Computed values

RPBE gives a (210)-oriented surface of FeB2 [Pnma, no. 62] (remark: on (210), next to B and Fe, at a higher saddle than the lowest, with the bond at 1.94 Å) a RPBE transition-state energy for N2 dissociation of 1.46 eV.
a search for surface states (r2SCAN+rVV10) gives BaAl2Te4 [P4/nbm, no. 125] a calculated in-gap extent of unoccupied surface states below the bulk CBM of 0.00 eV, a calculated intrusion of filled surface bands into the bulk gap of 0.00 eV and a calculated total extent of surface states into the band gap of 0.00 eV.
DFT-r2SCAN gives Pd2ZrGe [P63/mmc] a rigidity modulus of 56 GPa and an E-modulus of 151 GPa.
DFT-r2SCAN predicts that AcTiO3 [Pm-3m, no. 221] has an elongation of the crystal's equilibrium form of 1, a flatness of the crystal's equilibrium form of 1, an area-averaged γ of the equilibrium crystal shape (ECS) of 1.231 J/m² and a formation energy of a 5 nm nanoparticle of -3.380 eV atom⁻¹.
r2SCAN+rVV10 gives La3N2Cl3 [Cmcm, no. 63] a volumetric mass density of 4.89 g/cm3, an energy relative to the most stable decomposition products of -23 meV per atom and an atomisation energy per atom of 5.65 eV atom⁻¹.
r2SCAN+rVV10 predicts that In3Te2 [R-3m, no. 166] has a compression modulus of 37 GPa.
DFT-HSE06 predicts that ScTaN2 [P63/mmc, no. 194] has a calculated min. direct gap of 0.33 eV and a calculated band gap with SOC of 0.16 eV.
DFT-r2SCAN gives Ru5Rh7 [Cmmm, no. 65] a rigidity modulus of 192 GPa and an E-modulus of 477 GPa.
DFT-r2SCAN gives a (110)-oriented surface of Al2TeS2 [I41md, no. 109] an ionization potential (IP) of 5.63 eV.
HSEsol gives La2TaNb(PO4)4(SO4)2 [P1] a calculated min. direct gap of 4.28 eV, a calculated band gap with SOC of 4.27 eV, a volumetric mass density of 3.53 g/cm3 and an energy relative to the most stable decomposition products of 63 meV per atom.
DFT-r2SCAN predicts that W2B [I4/mcm, no. 140] has a volume per atom of 12.2 Å3/atom. As measured, W2B (I4/mcm) has a volume of 12.26 Å³/atom (diffraction).
DFT-r2SCAN gives a (100)-oriented surface of Ba4Al2Te2S5 [P4/mbm, no. 127] a surface energy per unit area of 0.46 J/m².
r2SCAN+rVV10 predicts that W3Ru5B2 [P4/mbm, no. 127] has a magnetic moment per atom of 0.00 Bohr magnetons per atom.
DFT-r2SCAN gives MgNi2P [Pnma] a rigidity modulus of 68 GPa and an E-modulus of 177 GPa.
HSE06 with spin-orbit coupling gives AgPbSbTe3 [P3m1, no. 156] a calculated band gap Eg of 0.16 eV.
r2SCAN+rVV10 predicts that a (11-23)-oriented surface of LiNbO3-type ZnSnO3 (remark: may be polar) has a surface energy per unit area of 1.96 J/m².
DFT-r2SCAN gives interstitial C in V3N2 [R-3c, no. 167] an E_bind (single C interstitial) of -0.75 eV, a partial atomic volume of a single added C atom of 4.0 Å3 and a Δμ_tot of the cell upon incorporation of a single C atom of 0.00 μB.
the study of a defect in DD-RSH-CAM (with r2SCAN's lattice and size correction) gives interstitial H in bixbyite In2O3 [Ia-3] a DD-RSH-CAM defect formation energy of the +1 hydrogen interstitial at the valence band edge (relative to gaseous H2) of -2.95 eV.
r2SCAN+rVV10 gives CuHg2Te3 [Imm2, no. 44] a formation energy of -0.11 eV atom⁻¹.
r2SCAN+rVV10 predicts that Sr2MgBi2 [Cmc21] has a magnetic moment per atom of 0.00 Bohr magnetons per atom.
DFT-r2SCAN predicts that a (100)-oriented surface of cubic SrTaO3 has a vacuum work function of 2.47 eV.
r2SCAN+rVV10 gives CsAgSn3 [I4mm, no. 107] a rigidity modulus of 18 GPa and an E-modulus of 47 GPa.
DFT-r2SCAN gives Mg6Pb2Si [Immm, no. 71] a magnetic moment per atom of 0.00 Bohr magnetons per atom.
GW (G0W0 from r2SCAN) gives Lu2SeS2 [Immm, no. 71] (start: r²SCAN) a calculated band gap Eg of 3.10 eV.